Computed values

| formula | space group | system | method | result | experiment |
|---|---|---|---|---|---|
| Cd2Zn3S3Se2 | Imm2 | under biaxial strain of +3% in the (010) plane | r2SCAN | unit-cell edge length a 4.117 angstrom; lattice constant b 3.924 angstrom; c-axis lattice parameter 29.57 angstrom; mass density 4.694 g/cc; mean nearest-neighbour distance 2.451 angstrom; shortest S–neighbor distance in the first coordination shell 2.375 angstrom | - |
| K2TlVSe4 | I-42m | - | HSE06 | unit-cell edge length a 8.014 angstrom; c-axis lattice parameter 7.799 angstrom; mass density 4.306 g/cc; mean nearest-neighbour distance 2.637 angstrom; shortest K–neighbor distance in the first coordination shell 3.307 angstrom; distance from potassium to the furthest atom in its first coordination sphere 3.307 angstrom | - |
| Ga4N3As | P3m1 | - | r2SCAN | unit-cell edge length a 3.362 angstrom; c-axis lattice parameter 11.26 angstrom; mass density 5.964 g/cc; mean nearest-neighbour distance 2.006 angstrom; shortest As–neighbor distance in the first coordination shell 2.294 angstrom; distance from arsenic to the furthest atom in its first coordination sphere 2.459 angstrom | - |
| CsGaSe2 | C2 | - | r2SCAN | unit-cell edge length a 13.09 angstrom; lattice constant b 7.636 angstrom; c-axis lattice parameter 6.284 angstrom; mass density 3.820 g/cc; mean nearest-neighbour distance 2.721 angstrom; lattice parameter β (conventional cell) 93.72 ° | - |
| Au3SnBi2 | I4/mmm | - | r2SCAN | unit-cell edge length a 4.122 angstrom; c-axis lattice parameter 17.52 angstrom; mass density 12.58 g/cc; mean nearest-neighbour distance 2.870 angstrom | - |
| β-PbO | Pbcm | under biaxial strain of +1% in the (100) plane | r2SCAN+rVV10 | unit-cell edge length a 5.899 angstrom; lattice constant b 5.564 angstrom; c-axis lattice parameter 4.753 angstrom; mass density 9.503 g/cc; mean nearest-neighbour distance 2.224 angstrom; shortest O–neighbor distance in the first coordination shell 2.224 angstrom | PbO (Pbcm): a = 5.489, b = 5.891, c = 4.775 Å (diffraction, on the paper's own axes); unstrained PbO (yellow, Pbcm): density = 9640 kg/m³ (298 K) |
| GaSF | R3m | pressurized to 6 GPa | HSE06+D3 | unit-cell edge length a 3.563 angstrom; c-axis lattice parameter 13.95 angstrom; mass density 3.923 g/cc; mean nearest-neighbour distance 1.921 angstrom | - |
| ZnSiN2 | R-3m | pressurized to 8 GPa | PBEsol | unit-cell edge length a 2.794 angstrom; c-axis lattice parameter 14.74 angstrom; mass density 6.072 g/cc; mean nearest-neighbour distance 1.968 angstrom; shortest N–neighbor distance in the first coordination shell 1.901 angstrom; distance from nitrogen to the furthest atom in its first coordination sphere 1.901 angstrom | - |
| 27R-SiC | R3m | - | r2SCAN | unit-cell edge length a 3.078 angstrom; c-axis lattice parameter 68.00 angstrom; mass density 3.222 g/cc; mean nearest-neighbour distance 1.885 angstrom; shortest Si–neighbor distance in the first coordination shell 1.883 angstrom; distance from silicon to the furthest atom in its first coordination sphere 1.894 angstrom | a = 3.079, c = 67.996 Å (27R, hexagonal axes), density = 3.21 g/cm³ (27R) |
| CsO | Cmce | - | r2SCAN | unit-cell edge length a 7.553 angstrom; lattice constant b 7.705 angstrom; c-axis lattice parameter 7.218 angstrom; mass density 4.708 g/cc; mean nearest-neighbour distance 2.229 angstrom; mean nearest-neighbour (NN) distance of cesium for a coordination number of 6 3.017 angstrom | CsO (Immm): density = 4.74 g/cm³ (powder, X-ray density) |
| BaSr2CaSe4 | P2/m | - | HSE06 | unit-cell edge length a 7.707 angstrom; lattice constant b 4.450 angstrom; c-axis lattice parameter 7.713 angstrom; mass density 4.450 g/cc; mean nearest-neighbour distance 3.119 angstrom; lattice parameter β (conventional cell) 109.4 ° | - |
| YSc2Al6 | P6/mmm | - | r2SCAN | unit-cell edge length a 7.748 angstrom; c-axis lattice parameter 3.327 angstrom; mass density 3.271 g/cc; mean nearest-neighbour distance 2.715 angstrom | - |